## sodium barium bismuth oxide NaBa3BiO6 (space group No. 167), uniaxially strained by -2% along [1-100]
DFT-LDA results
remark: doubtful
reciprocal of the direction-averaged inverse hole effective mass: 2.029 m0

## Mo2Se3Te (space group P3m1), -2.25% biaxial strain in the (0001) plane
MACE-MPA-0+D3(BJ) (machine-learned potential) results
E(ε) − E(0): 11.51 meV per atom
average in-plane stress (tensile positive): -4.058 GPa

## cobalt nickel silicide CoNiSi4 (space group No. 166)
DFT (PBE) results
density of states N(E) averaged over approximately EF ± 0.2 eV: 0.197 states/eV per atom

## ordered Zr0.2Ti0.8N (space group No. 12), uniaxially strained by -1% along [010]
r2SCAN meta-GGA results
density of states N(E) averaged over approximately EF ± 0.2 eV: 0.393 states/eV per atom

## anatase HfO2 (space group I41/amd), +0.5% biaxial strain in the (001) plane
r2SCAN meta-GGA results
lowest ω_opt(Γ) (< 0 if imaginary): 119.2 cm-1

## Zn (space group No. 191)
PET-OMAD-S (machine-learned potential) results
volume: 14.5 Å³ per atom
observed: Zn (P63/mmc): volume = 15.21 Å³/atom (diffraction)

## nickel thallium aluminum nitride Ni6TlAlN2 (space group No. 123)
MACE-MPA-0 (machine-learned potential) results
volume: 11.4 Å³ per atom

## ordered Cd0.25Zn0.75O (space group No. 156)
WC results
remark: doubtful: the gap is so narrow that the bands may be crossed or inverted
calculated energy gap: 0.07 eV
observed: Cd0.25Zn0.75O (alloy, P63mc): band gap = 2.46 eV (film, near-band-edge luminescence)

## hafnium molybdenum nitride HfMoN2 (space group No. 187)
r2SCAN meta-GGA results
volume: 10.8 Å³ per atom

## Zn2Pb4SeTe5 (space group No. 6), uniaxially strained by +0.5% along [100]
DFT (PBE) results
longest Se–neighbour distance in the first coordination sphere: 3.180 Å
⟨ε⊥⟩: -0.117 %

## rock-salt SrTe (space group No. 225), ε_biax = +0.8% in the (001) plane
DFT (PBE) results
remark: doubtful
electron band mass: 0.32 m0

## GeSi3C4 (space group Cm)
DFT (PBE) results
cell parameter a: 9.886 Å
lattice constant b: 2.863 Å
length of lattice vector c: 6.682 Å
density ρ: 3.743 g/cc
average nearest-neighbor distance: 1.804 Å
angle between the a and c axes of the conventional cell: 106.0 °

## ordered Hf0.25Zr0.75O2 (space group No. 21)
DFT (PBE) results
formation enthalpy: -3.43 eV/atom

## GaInPSb (space group No. 25), ε_biax = -1.6% in the (010) plane
PET-MAD-S 1.6 (machine-learned potential) results
volume: 26.5 Å³ per atom

## titanium tungsten chromium carbide TiWCr2C2 (space group No. 99), uniaxially strained by +0.75% along [110]
PET-MAD-S 1.6 (machine-learned potential) results
volume: 10.9 Å³ per atom

## cadmium tin oxide CdSnO2 (space group No. 129), under 4.5 GPa
r2SCAN meta-GGA results
volumetric strain: -6.692 %

## Au2Fe4Ge2Si5 (space group No. 12)
DFT (PBE) results
formation enthalpy: -0.19 eV/atom

## intermetallic Pt3Ni4 (space group No. 8), antiferromagnetic order between adjacent (010) planes
DFT (PBE) results
remark: doubtful
density of states N(E) averaged over approximately EF ± 0.4 eV: 1.849 states/eV per atom

## hafnium titanium aluminum nitride HfTi3AlN3 (space group No. 187)
DFT (PBEsol) results
formation enthalpy: -1.59 eV/atom

## Zn3HgS2Se2 (space group No. 8)
DFT-LDA results
remark: doubtful: it includes the strain energy of another functional's geometry
formation enthalpy: -0.60 eV/atom

## niobium titanium silicide NbTiSi4 (space group No. 22)
r2SCAN meta-GGA results
remark: doubtful: it includes the strain energy of another functional's geometry
formation enthalpy: -0.53 eV/atom

## Sn3ZrS6Te2 (space group No. 8), ε_biax = +3.6% in the (001) plane
DFT (PBE) results
calculated energy gap: 0.00 eV

## AlAuAsCl (space group No. 160)
PBEsol+D3(BJ) results
remark: without LO-TO splitting
highest optical phonon frequency at Γ: 412 cm-1

## Ge4S6TeSe (space group No. 6)
r2SCAN+rVV10 results
remark: doubtful: it includes the strain energy of another functional's geometry
formation enthalpy: -0.25 eV/atom

## ordered AlP0.5As0.5 (space group No. 160), ε_biax = -1% in the (0001) plane
r2SCAN meta-GGA results
volume: 21.4 Å³ per atom

## La2V3Ni9As7 (space group P-6)
DFT (PBE) results
volume: 14.6 Å³ per atom

## gallium aluminum nitride Ga2AlN3 (space group No. 156)
DFT-LDA results
cell parameter a: 3.131 Å
length of lattice vector c: 15.24 Å
density ρ: 5.353 g/cc
average nearest-neighbor distance: 1.904 Å

## gold indium antimonide Au4In7Sb (space group No. 38), uniaxially strained by +3% along [010]
PET-OMAD-S (machine-learned potential) results
E(ε) − E(0): 2.379 meV per atom
uniaxial tensile stress (negative in compression): 1.194 GPa

## ordered Hf0.5Zr0.5Se2 (space group No. 119), under 3 GPa
HSE06 hybrid DFT results
calculated direct band gap: 0.196 eV

## MoWS3Se (space group No. 156), ε_biax = -1.5% in the (0001) plane
PBE+D3(BJ) results
volume: 17.5 Å³ per atom

## CdTi2GeO6 (space group R3)
SevenNet-l3i5 (machine-learned potential) results
C11: 179.7 GPa
C12: 93.70 GPa
C13: 46.99 GPa
C33: 77.05 GPa
C44: -3.17 GPa

## strontium magnesium nitride SrMg2N2 (space group No. 164), ε_biax = -1.2% in the (0001) plane
DFT (PBE) results
static dielectric constant ε0: 18.9